GGA-PBEsol gives the (11-20) surface of NiFe intermetallic [P-6m2, #187] (8.6-Å-thick slab) (remark: doubtful) a mean density of states in a window of roughly ±0.2 eV centred on EF of 0.949 states/eV per atom and a DOS spin polarization near EF of -69.62 %.

GGA-PBEsol gives the (10-10) surface of hcp Pd [P63/mmc] (9.4 Å film) a ⟨dNN⟩ of 2.654 angstrom, a film thickness measured between the outermost atomic centers of 6.941 angstrom and a minimum nearest-neighbour distance of 2.654 angstrom.

CHGNet 0.3.0 (machine-learned potential) gives α-titanium monoxide(100) surface [C2/m, #12] (5.3-Å-thick slab) a specific surface energy of 0.8 J m⁻².

PW91 predicts that Nb_Ti in ordered Hf0.5Ti0.5O2 [P-421m, #113] (site fraction 1/4) has a net magnetic moment of the simulation cell (spin only) of 1 μB and a largest local magnetic moment (spin contribution) of 0.248 μB.

r²SCAN gives TiGeSi(100) surface [Fdd2, #43] (4.9-Å-thick slab) a work function of 4.7 eV.

GGA-PBEsol predicts that Ag3PO4 [P-43n] has a formation enthalpy of -1.1 eV atom⁻¹. As measured, it has a formation enthalpy of -988.31 kJ/mol.

GGA-PBEsol predicts that In2AlP2Sb [P-3m1, #164] has a mean density of states in a window of roughly ±0.2 eV centred on EF of 0.365 states/eV per atom, a Voigt–Reuss–Hill shear modulus of 29.22 GPa, a Hill Young's modulus EH of 77.62 GPa, an elastic stiffness constant C11 of 117.7 GPa, an elastic stiffness constant C12 of 59.22 GPa and an elastic stiffness constant C13 of 53.75 GPa.

r²SCAN predicts that antiferrodistortive STO has a crystal density of 5.087 g/cm3, a ⟨dNN⟩ of 2.103 angstrom, an a-axis lattice constant of 5.528 angstrom, a unit-cell parameter c of 7.840 angstrom and an average nearest-neighbor distance around Ti (CN = 6) of 1.959 angstrom. Measurements on it find a = 5.511, c = 7.796 Å (diffraction). Measurements on SrTiO3 (Pm-3m) find a density of 5.13 g/cm³ (synthetic).

SevenNet-l3i5 (machine-learned potential) gives In3PSbAs [Pmm2, #25] a longitudinal wave velocity of the polycrystalline aggregate of 3.752 km/s, a polycrystalline transverse sound velocity of 2.014 km/s and a Debye temperature (elastic) of 213.9 K.

LDA gives a two-dimensional crystal of Sn2Ge2S3Te [Pm, #6] (1 monolayer) (remark: doubtful) a valence band maximum below the vacuum level of 4.8 eV.

GGA-PBE gives SRO (SrRuO3) [Cmcm, #63] an a-axis lattice constant of 3.249 angstrom, a b of 10.18 angstrom and a unit-cell parameter c of 7.483 angstrom.

r²SCAN gives the (100) surface of dicesium trisulfide (Cs2S3) [Cmc21, #36] (7.6-Å-thick slab) a specific surface energy of 0.2 J m⁻².

GGA-PBE predicts that Co2Pd intermetallic [I4/mmm, #139] has a mean density of states in a window of roughly ±0.4 eV centred on EF of 1.056 states/eV per atom, a DOS spin polarization near EF of -65.75 % and a largest local magnetic moment (spin contribution) of 1.777 μB.

GGA-PBE predicts that a two-dimensional crystal of cobalt(II) chloride (CoCl2) has a valence band maximum below the vacuum level of 6.3 eV.

r²SCAN predicts that neutral Li_i in HfZrGe2O8 [I-4, #82] (simulation box of 24 atoms) has a calculated width of the largest electronic gap close to EF of 4.776 eV and a calculated HOMO-LUMO gap of 0.000 eV.

GGA-PBEsol predicts that ordered Ga0.5Al0.5 [Cmmm, #65] has a formation enthalpy of 0.0 eV atom⁻¹.

r²SCAN predicts that Pb4SnS2Te3 [R-3m, #166] has a calculated smallest direct gap of 0.577 eV.

PBE+D3(BJ) gives As_Se (site 2 of 2) in Se2S7 [P1, #1] (doped with 12.5% arsenic) a net magnetic moment of the simulation cell (spin only) of 0.999 μB and a largest local magnetic moment (spin contribution) of 0.287 μB.

GGA-PBE predicts that Br_Cl in a sheet of scandium(III) chloride (ScCl3) (site fraction 1/24) has a valence band maximum below the vacuum level of 7.9 eV.

GGA-PBEsol gives Al2GaP3 [P3m1] a calculated width of the largest electronic gap close to EF of 1.475 eV and a calculated HOMO-LUMO gap of 1.475 eV.

GGA-PBE gives nickel cobalt sulfide (NiCo2S4) [I41/amd, #141] a mean density of states in a window of roughly ±0.4 eV centred on EF of 0.535 states/eV per atom.

GGA-PBEsol gives the (110) surface of Heusler VMn2Al [Fm-3m] (8.1 Å film) (remark: doubtful) a ⟨dNN⟩ of 2.435 angstrom, a film thickness measured between the outermost atomic centers of 6.466 angstrom and a minimum nearest-neighbour distance of 2.365 angstrom.

GGA-PBEsol predicts that La3YN4 [Pm-3m] (remark: doubtful: it includes the strain energy of another functional's geometry) has an E_mix (ref. LaN and YN, both Fm-3m) of 59.63 meV/atom.

PBEsol+D3(BJ) gives the (11-20) surface of LiCuCl2 [P3m1] (3.9 Å film) (remark: doubtful: it includes the strain energy of another functional's geometry) a specific surface energy of 0.4 J m⁻².

r2SCAN+D3(BJ) predicts that neutral S_Hf (site 1 of 4) in Hf4TiS2Se8 [P3m1, #156] (simulation box of 45 atoms) has a mean outward displacement of first-shell atoms from the defect site of -0.090 angstrom and a max. displacement of host atoms of 0.173 angstrom.

LDA gives W6Re intermetallic [P-1, #2] a mean density of states in a window of roughly ±0.4 eV centred on EF of 0.630 states/eV per atom.

r²SCAN predicts that neutral V_Ti in ordered Ti0.5Zr0.5N [P4/mmm, #123] (simulation box of 32 atoms) has a mean density of states in a window of roughly ±0.4 eV centred on EF of 0.403 states/eV per atom.

GGA-PBEsol predicts that the (100) surface of cobalt palladium silicide CoPdSi2 [P21, #4] (9.2-Å-thick slab) has a work function of 4.7 eV.

r2SCAN+D3(BJ) gives the (100) surface of AlCu intermetallic [C2/m, #12] (7.6-Å-thick slab) a work function of 4.6 eV.

GGA-PBE predicts that the (001) surface of cobalt (Co) [Fd-3m, #227] (7.5-Å-thick slab) has a work function of 4.1 eV. In the lab, Co (phase not stated) shows a work function of 5 eV (clean surface in vacuum).

RPBE+D3 predicts that wurtzite zinc telluride(10-10) surface (11.3-Å-thick slab) has a calculated E_gap of 1.7 eV. In experiments on ZnTe (P63mc), the band gap is 2.3 eV (nanostructure, micro-photoluminescence of single nanowires at room temperature).

GGA-PBE predicts that alpha-lead(II) fluoride(001) surface (3.9-Å-thick slab) has a ⟨dNN⟩ of 2.323 angstrom, a film thickness measured between the outermost atomic centers of 2.163 angstrom and a minimum nearest-neighbour distance of 2.280 angstrom.